In experiments on unstrained PtSe2 (CdI2 type, P-3m1), a = 3.73, c = 5.07 Å (X-ray diffraction). In experiments on unstrained PtSe2 (P-3m1), the density is 9.53 g/cm³. PBE+D3(BJ) predicts that 1T-PtSe2 (under uniaxial strain of -2% in the [0001] direction) has a lattice constant a of 3.785 Å, a lattice constant c of 4.723 Å, a density of 10.00 g/cm³, a mean distance to the nearest neighbour of 2.526 Å, a shortest distance from Se to its first shell of neighbours of 2.526 Å and a longest distance from Se to its first shell of neighbours of 2.526 Å.
DFT-LDA gives O5WZr in Amm2, orthorhombic a density of 6.024 g/cm³, a mean distance to the nearest neighbour of 1.903 Å, a lattice constant a of 3.824 Å, a lattice constant b of 3.826 Å, a lattice constant c of 13.38 Å and a mean distance from the Zr site to its 6 nearest neighbours of 2.098 Å.
r2SCAN+rVV10 gives Mn2GaAl2Ge in P4mm a magnetic moment of 0.71 μB/atom.
In experiments on Cl3CsCu2 (Cmcm), the optical gap is 4.33 eV (film, 90 K, optical absorption). HSEsol predicts that Cl3CsCu2 in Cmcm, orthorhombic has a calculated band gap of 3.58 eV.
PBE+D2 predicts that Ni2AsSb in P-6m2 (at 8 GPa) has a density of states within about 0.2 eV of the Fermi level of 0.458 states/eV per atom and a mean Fermi velocity of 6.233 10⁵ m/s.
r²SCAN predicts that BiH6InMg in P3m1, trigonal (remark: doubtful: the cell is unstable against strain in DFT) has an elastic constant C11 of 13.81 GPa, an elastic constant C12 of 19.13 GPa, an elastic constant C13 of 2.67 GPa, an elastic constant C33 of 14.71 GPa and an elastic constant C44 of 1.40 GPa.
PET-OMat-S (machine-learned potential) gives Hf2Ti5IrSi8 in Pm (+3.6% biaxial strain in the (010) plane, other dimensions held) an energy relative to the unstrained cell of 38.72 meV/atom and a mean in-plane stress, positive in tension of 10.22 GPa.
GGA-PBE gives CGeSi8Sn6 in Cm, monoclinic (under uniaxial strain of +1.6% in the [001] direction) a calculated band gap of 0.00 eV.
rSCAN predicts that CuLaPb in P6_3/mmc, hexagonal (remark: doubtful) has a density of states within about 0.2 eV of the Fermi level of 0.222 states/eV per atom.
rigid-ion Morse (force field) gives CoMnO6Ti2 in R3, rhombohedral (remark: not the ground state) a lowest optical phonon at the zone centre (negative if imaginary) of 150.1 cm⁻¹.
DFT-LDA gives a sheet of WTiTe4 a density of states within about 0.2 eV of the Fermi level of 0.711 states/eV per atom.
GGA-PBE predicts that AuHgPb8 in C222, orthorhombic ((010) biaxial strain, ε = +3%) has a longest distance from Hg to its first shell of neighbours of 3.263 Å and a strain normal to the (010) plane of -3.099 %.